Computed values

| Compound | Symmetry | Functional | Result | measured |
|---|---|---|---|---|
| ZrB₁₂ | No. 225 | r2SCAN | volume 7.8 Å³/atom | volume = 7.81 Å³/atom (140 K, diffraction) |
| NOCl | No. 14 | r2SCAN+rVV10 | electrons per atom (filled shells, N 2p) 2.5; band centre from the valence band top (filled shells, N 2p) -7.64 eV; electrons per atom (filled shells, Cl 3p) 5.4; band centre from the valence band top (filled shells, Cl 3p) -0.87 eV; electrons per atom (filled shells, O 2p) 3.7; band centre from the valence band top (filled shells, O 2p) -8.08 eV | - |
| Ba₃RhSn₃ | No. 12 | r2SCAN | resistivity times mean free path along worst axis 109 ×10⁻¹⁶ Ω m² | - |
| RhF₄ | No. 14 | r2SCAN+rVV10 | elastic constant (C46) -24.1 GPa | - |